Simulation summary

tetragonal Al2BAs3 (space group I-4m2, no. 119) by PBE => calculated VBM–CBM gap 0.78 eV
NiAs-type CuSn (space group P63/mmc, no. 194) by PBEsol => calculated VBM–CBM gap 0.00 eV
NaLiH2 (space group P4/mmm) by MS2 => calculated VBM–CBM gap 4.22 eV
vacancy-ordered double perovskite Rb2SnCl6 (space group Fm-3m), at 2 GPa by GW (G₀W₀@PBE) => calculated VBM–CBM gap 4.79 eV; vs measured: Rb2SnCl6 (Fm-3m) at ambient pressure: optical gap = 4.42 eV (powder, diffuse reflectance)
B4 MgSe by GW (G₀W₀@PBEsol) => calculated VBM–CBM gap 4.10 eV; vs measured: MgSe (zinc blende, F-43m): band gap = 4.05 eV (300 K)
tetragonal GaBP2 (space group P-4m2, no. 115), -1% isotropic strain within the (001) plane by B3PW91 => calculated VBM–CBM gap 1.36 eV
cubic RhAl3 (space group Pm-3m, no. 221) by revPBE => calculated VBM–CBM gap 0.00 eV
ZnO (space group F-43m) by GW (G₀W₀@PBE) => calculated VBM–CBM gap 1.80 eV; vs measured: band gap = 3.27 eV (zinc blende)
monoclinic BaMg2As2 (space group C2/m, no. 12) by LDA => calculated VBM–CBM gap 0.95 eV
trigonal GeSi3 (space group P3m1, no. 156), -1% axial strain in the [0001] direction by GW (G₀W₀@PBE) => calculated VBM–CBM gap 0.80 eV
fcc Cu by TPSS => calculated VBM–CBM gap 0.00 eV; vs measured: band gap = 0 eV (a metal, no gap)
chalcopyrite CdGeP2 (space group I-42d, no. 122) by HSE06@PBE => calculated VBM–CBM gap 1.62 eV; vs measured: band gap = 1.8 eV (0 K)
Ag2InGe (space group P4/mmm) by r2SCAN+rVV10+SOC => calculated VBM–CBM gap 0.00 eV
tetragonal AlBAs2 (space group P-4m2, no. 115) by GW (G₀W₀@PBE) => calculated VBM–CBM gap 1.21 eV
tetragonal Cs2HgO2 (space group I4/mmm, no. 139) by PBE0@PBE => calculated VBM–CBM gap 4.43 eV
zinc-blende ZnS by GW (G₀W₀@PBE) => calculated VBM–CBM gap 3.40 eV; vs measured: band gap = 3.8 eV (sphalerite, p-type)
NaCl-type SrS, -1% axial strain in the [001] direction by HSE06@PBE => calculated VBM–CBM gap 3.44 eV; vs measured: unstrained SrS (Fm-3m): band gap = 4.1 eV
L12 Ag3Au (space group Pm-3m, no. 221), at the lattice parameters of Ag3In by LDA => calculated VBM–CBM gap 0.00 eV
θ-TaN (space group P-6m2), +4.5% uniaxial strain along [0001], other dimensions held by PBEsol => calculated VBM–CBM gap 0.00 eV; vs measured: unstrained TaN (ε, hexagonal B35): band gap = 0 eV (a metal, no gap)
half-Heusler TiCoSb, +2.4% isotropic strain within the (001) plane by rVV10 => calculated VBM–CBM gap 0.89 eV
rhombohedral AgTaO3 (space group R-3c, no. 167) by HSE06@PBE => calculated VBM–CBM gap 3.74 eV
cubic AlN (space group F-43m, no. 216) by GW (G₀W₀@PBEsol) => calculated VBM–CBM gap 4.82 eV; vs measured: band gap = 5.4 eV (zincblende, 0 K)
tetragonal PtS, at 7.5 GPa by HSE06@PBE => calculated VBM–CBM gap 1.48 eV; vs measured: PtS (tetragonal, B17, P42/mmc) at ambient pressure: optical gap = 0.8 eV (polycrystal)
orthorhombic Li2PdO2 (space group Immm, no. 71) by PBE0@PBE => calculated VBM–CBM gap 3.84 eV
tetragonal Zr2Ni (space group I4/mcm, no. 140), uniaxially strained by +2.4% along [100], zero transverse strain by PBEsol => calculated VBM–CBM gap 0.00 eV; vs measured: unstrained Zr2Ni (I4/mcm): band gap = 0 eV (a metal, no gap)
zinc-blende ZnSe (space group F-43m, no. 216) by GW (G₀W₀@PBE) => calculated VBM–CBM gap 2.36 eV; vs measured: band gap = 2.67 eV (zincblende)
hexagonal CdCuSi (space group P63/mmc, no. 194) by PBE => calculated VBM–CBM gap 0.00 eV
trigonal B8P7N (space group P3m1, no. 156) by GFN1-xTB (tight binding) => calculated VBM–CBM gap 1.91 eV
tetragonal MgZnO2 (space group P-4m2, no. 115), (100) in-plane biaxial strain of +1.6%, no out-of-plane cell relaxation by HSE06@PBE => calculated VBM–CBM gap 3.58 eV; vs measured: MgZnO2 (alloy, P63mc): band gap = 4.5 eV (film)
cubic K3Ba (space group Fm-3m, no. 225) by LDA => calculated VBM–CBM gap 0.00 eV
defect chalcopyrite ZnGa2S4 (space group I-4) by PBEsol => calculated VBM–CBM gap 2.36 eV
rock-salt RbF (space group Fm-3m) by HSE06@PBE => calculated VBM–CBM gap 7.79 eV; vs measured: band gap = 10.3 eV